First-principles data

ScAlN$_2$ (#26) was studied in DD-r2SCANH, where its calculated band-gap energy equals 4.81 eV.
CaAlGeH (#186) was studied in DFT-r2SCAN, where its calculated band-gap energy equals 0.66 eV.
Within DFT-r2SCAN, UIr2Si2 (I4/mmm) is found to have a max. atomic moment of 2.30 Bohr magnetons, a saturation magnetisation μ_0M_s of 0.00 T, a magnitude of the spin polarisation P at the Fermi energy of 0.00 % and an energy advantage of parallel spin alignment over the best alternative arrangement of -129 meV per magnetic atom. Experimentally, UIr2Si2 (P4/nmm) has an ordered moment of 0.1 μB (for U, neutron diffraction).
Na$_2$Sn$_3$ (#43) was studied in DFT-r2SCAN, where its modulus of elasticity in shear equals 9 GPa and its Young's modulus equals 23 GPa.
SrRu2As2 (I4/mmm) was studied in rev-vdW-DF2, where its formation energy equals -0.65 eV/atom.
Within DFT-r2SCAN, CaPdAl$_3$ (#107) is found to have a formation energy of -0.58 eV/atom.
Within DFT-r2SCAN, H-phase Ti$_2$CS is found to have a volume per atom of 12.5 Å³/atom. When Ti2CS (P63/mmc) is measured, the volume is 12.49 Å³/atom (diffraction).
Co$_2$ZnSi (#123) was studied in DFT-r2SCAN, where its crystallographic density D$_x$ equals 8.05 g cm⁻³, its decomposition energy (negative if stable) equals -4 meV per atom, its cohesive energy (E$_{coh}$) equals 4.17 eV/atom and its DOS at E$_F$ equals 0.24 per eV per atom.